Compound; Symmetry; Functional; Rigidity modulus [GPa]; Modulus of elasticity [GPa]; Poisson ratio (ν); Density [g/cm³]; Inverse volume compressibility [GPa]; Universal elastic anisotropy (AU); lab value
trirutile-type Al2TeO6; -; r²SCAN; 147; 362; 0.23; 5.32; 225; 0.76; -
Cr3Ni12Ga; P4/mmm, No. 123; r²SCAN; 94.3; 244; 0.29; 8.79; 196; 1.3; -
MgPdAu; Cmcm, No. 63; r²SCAN; 41.9; 113; 0.34; 11.1; 119; 0.64; -
Ag2PdIrF8; P-1; r²SCAN; 8.2; 22.9; 0.39; 6.26; 29.5; 17; -
Ba2GdO4; I4/mmm, No. 139; r²SCAN; 42.6; 110; 0.29; 6.35; 88.0; 0.15; -
Pa2SnS6; C2/c; r2SCAN+rVV10; 9.1; 24.1; 0.32; 5.06; 14.9; 5.6; -
Cs3BiV2O8; P-3m1, No. 164; r²SCAN; 18.9; 50.0; 0.32; 5.06; 44.4; 2.6; -
BaAgAs; P-6m2; r2SCAN+rVV10; 33.2; 82.5; 0.24; 6.48; 51.8; 0.24; -
hexagonal GaTe; -; r2SCAN+rVV10; 17.0; 41.9; 0.23; 5.38; 22.7; 2.3; "GaTe (C2/m): bulk modulus 36.1 GPa (high-pressure diffraction); GaTe (monoclinic, C2/m): density 5.44 g/cm³"
La3Re2O9; P-1; r²SCAN; 61.5; 162; 0.31; 7.95; 143; 0.17; -
Sc6Pt5Al; P2/m, No. 10; r²SCAN; 36.9; 101; 0.37; 9.76; 127; 0.61; -
SrTiNiAs2; I-4m2, No. 119; r²SCAN; 30.3; 79.6; 0.31; 5.62; 70.1; 0.41; -